Simulation summary

CuO (101) [P4_2/mmc, tetragonal] / learned potential, on a structure that it relaxed and DFT didn't / H adsorption energy from a machine-learned potential (structure relaxed with the same potential) -1.35 eV / E_ads(OH) from MLIP relaxation 0.29 eV / hydrogen adsorption energy minus OH adsorption energy, relaxed and evaluated with a machine-learning interatomic potential -1.64 eV
Ag3PS4 [P6_3mc, hexagonal] / r2SCAN+D4 / average volume per atom 21.2 Å³ per atom [experiment: Ag3PS4 (Pmn21): volume 21.32 Å³/atom (diffraction)]
LaRu2Ge2 [I4/mmm, tetragonal] / r²SCAN / average volume per atom 18.9 Å³ per atom
Ni2PtZnAl2 [P-3m1, trigonal], treated as non-magnetic / r²SCAN / crystallographic density D_x 9.46 g/cm3 / energy of cohesion 4.59 eV atom⁻¹ / density of states at the Fermi energy 0.45 per eV per atom